{"compound": "monoclinic Li₂AsPS₆", "space_group": "Cm", "system": "biaxially strained by +1% in the (100) plane", "method": "GLLB-SC", "electron effective mass m* [m₀]": 2.56}
{"compound": "tetragonal Rb₂KNbO₈", "space_group": "I-42m", "method": "LDA", "remark": "doubtful", "orientationally averaged effective hole mass (harmonic average) [m₀]": 3.729}
{"compound": "Cd2Mg2S3Te", "space_group": "Pmmm", "system": "at 2 GPa", "method": "r2SCAN", "longest Cd bond length in the first coordination shell [Å]": 2.872, "volume change [%]": -2.579}
{"compound": "trigonal Hg₄SSe₂Te", "space_group": "P3m1", "method": "PBE", "G_VRH [GPa]": 13.00, "E_VRH [GPa]": 35.24, "elastic tensor component C11 [GPa]": 58.42, "elastic tensor component C12 [GPa]": 34.70, "elastic tensor component C13 [GPa]": 27.44, "elastic tensor component C33 [GPa]": 70.27}
{"compound": "monoclinic ZrTaVSi₆", "space_group": "P2", "system": "ε_[010] = +1.5%, uniaxial", "method": "PET-MAD-S 1.6 (machine-learned potential)", "mean atomic volume [Å³/atom]": 14.5}
{"compound": "KLaCr2O6", "space_group": "P4/mmm", "system": "at 2 GPa", "method": "PBE", "DOS within ~0.2 eV of EF [states/eV per atom]": 0.488, "spin polarisation near the Fermi level [%]": 99.89, "largest local magnetic moment (spin contribution) [μ_B]": 1.558}
{"compound": "trigonal CdZnSSe", "space_group": "P3m1", "system": "ε_[0001] = -2.4%, uniaxial", "method": "PBEsol", "average strain perpendicular to the loading direction [%]": 0.802}
{"compound": "trigonal ZrSSe", "space_group": "P-3m1", "method": "LDA", "remark": "doubtful", "DOS within ~0.2 eV of EF [states/eV per atom]": 0.282}
{"compound": "orthorhombic SnSi₁₁", "space_group": "C222", "system": "biaxially strained by +1.6% in the (001) plane", "method": "GFN1-xTB (tight binding)", "DOS within ~0.4 eV of EF [states/eV per atom]": 0.515, "energy relative to the unstrained structure [meV atom⁻¹]": 6.730, "half-trace of the in-plane stress tensor (compression negative) [GPa]": 3.787}
{"compound": "orthorhombic Fe₄Co₃Ni", "space_group": "Cmmm", "system": "biaxially strained by -1% in the (001) plane", "method": "MEAM (force field)", "mean atomic volume [Å³/atom]": 11.5}
{"compound": "cubic LaAlO₃", "observed": "LaAlO3 (rhombohedral perovskite, R-3c): band gap = 5.5 eV (single crystal, 300 K, VUV optical absorption)", "method": "PBE", "theoretical energy band gap [eV]": 3.55}
{"compound": "cubic perovskite NdAlO₃", "space_group": "Pm-3m", "method": "PBE", "magnetic moment per atom [μB per atom]": 0.60}
{"compound": "monoclinic CaCdI₄", "space_group": "C2/m", "method": "r2SCAN", "remark": "doubtful: it includes the strain energy of another functional's geometry", "ΔHf [eV per atom]": -1.43}
{"compound": "monoclinic Sb₂S₃", "space_group": "C2/c", "system": "external pressure of 2 GPa", "observed": "Sb2S3 (orthorhombic, Pnma) at ambient pressure: density = 4.6 g/cm³", "method": "PBE+D3(BJ)", "cell length a [Å]": 9.443, "b lattice parameter [Å]": 7.278, "c lattice constant [Å]": 6.772, "ρ [g/cm³]": 5.074, "mean nearest-neighbour (NN) spacing [Å]": 2.516, "average distance from the S site to its 8 nearest neighbors [Å]": 3.099}
{"compound": "orthorhombic CaCo₂O₄", "space_group": "Pnma", "system": "ε_[100] = +1%, uniaxial", "method": "PBEsol", "mean atomic volume [Å³/atom]": 9.2}
{"compound": "orthorhombic SnSi₂O₆", "space_group": "C222", "system": "external pressure of 4 GPa", "method": "PBE", "remark": "doubtful", "c lattice constant [Å]": 5.872, "average distance from the Sn site to its 4 nearest neighbors [Å]": 1.929}
{"compound": "orthorhombic VTaSe₄", "space_group": "Cmmm", "system": "ε_[001] = +1.5%, uniaxial", "method": "optB88-vdW", "DOS within ~0.2 eV of EF [states/eV per atom]": 0.706, "spin polarisation near the Fermi level [%]": 73.53, "largest local magnetic moment (spin contribution) [μ_B]": 1.680}
{"compound": "tetragonal IrMn", "space_group": "P4/mmm", "system": "uniaxial [110] strain of +3%, laterally clamped", "method": "LDA", "mean nearest-neighbour (NN) spacing [Å]": 2.571, "distance from manganese to the closest atom in its first coordination shell [Å]": 2.571, "longest Mn bond length in the first coordination shell [Å]": 2.646}
{"compound": "B2PAs", "space_group": "P-4m2", "method": "LDA", "mean atomic volume [Å³/atom]": 12.5}
{"compound": "trigonal AuCuSnBi", "space_group": "P3m1", "method": "PBE", "K0 [GPa]": 73}
{"compound": "rhombohedral Si₂CN", "space_group": "R-3m", "method": "LDA", "ΔHf [eV per atom]": 0.07}
{"compound": "rhombohedral ZrTi₃N₄", "space_group": "R-3m", "method": "PBE", "cell length a [Å]": 3.069, "c lattice constant [Å]": 30.07, "ρ [g/cm³]": 5.909, "mean nearest-neighbour (NN) spacing [Å]": 2.154, "distance from titanium to the closest atom in its first coordination shell [Å]": 2.137, "longest Ti bond length in the first coordination shell [Å]": 2.147}
{"compound": "tetragonal TaMoC₂", "space_group": "P4/mmm", "system": "ε_[110] = -1%, uniaxial", "method": "r²SCAN+D3(BJ)", "DOS within ~0.2 eV of EF [states/eV per atom]": 0.444, "energy relative to the unstrained structure [meV atom⁻¹]": 2.335, "uniaxial stress σ (positive in tension) [GPa]": -7.157}
{"compound": "tetragonal CoRh₄Al₅", "space_group": "P4/m", "system": "external pressure of 5 GPa", "method": "PBEsol", "mean atomic volume [Å³/atom]": 12.5}
{"compound": "MoNi", "space_group": "P4/mmm", "system": "+0.8% biaxial strain in the (001) plane", "method": "PBEsol", "remark": "without LO-TO splitting", "top zone-centre optical mode [cm-1]": 240}
{"compound": "ZnGeN2", "space_group": "R3m", "observed": "ZnGeN2 (Pna21): highest zone-centre phonon = 785.9 cm⁻¹ (single crystal, polarized micro-Raman)", "method": "PBE+D3(BJ)", "remark": "without LO-TO splitting", "top zone-centre optical mode [cm-1]": 762}
{"compound": "trigonal MnGeN₂", "space_group": "P3m1", "method": "SevenNet-0 (machine-learned potential)", "remark": "not the ground state", "ΔHf [eV per atom]": 0.01}
{"compound": "NaCrTeS4", "space_group": "P2/m", "method": "SCAN", "largest local magnetic moment (spin contribution) [μ_B]": 2.870}
{"compound": "monoclinic CaBeS₄", "space_group": "P2₁/c", "method": "PET-MAD-S 1.6 (machine-learned potential)", "lowest zone-centre optic mode frequency (negative when imaginary) [cm-1]": -251.9}
{"compound": "MgCd2ZnS4", "space_group": "P3m1", "system": "+1% uniaxial strain along [1-100]", "method": "PET-OMat-S (machine-learned potential)", "energy relative to the unstrained structure [meV atom⁻¹]": 0.417, "uniaxial stress σ (positive in tension) [GPa]": 0.550}
{"compound": "AlAs", "system": "under biaxial strain of -4.5% in the (001) plane, other dimensions fixed", "method": "LDA", "energy relative to the unstrained structure [meV atom⁻¹]": 51.60, "half-trace of the in-plane stress tensor (compression negative) [GPa]": -8.950}
{"compound": "monoclinic Ge₇Si₉", "space_group": "Pm", "system": "biaxially strained by +1.2% in the (010) plane", "method": "PBEsol", "mean atomic volume [Å³/atom]": 21.7}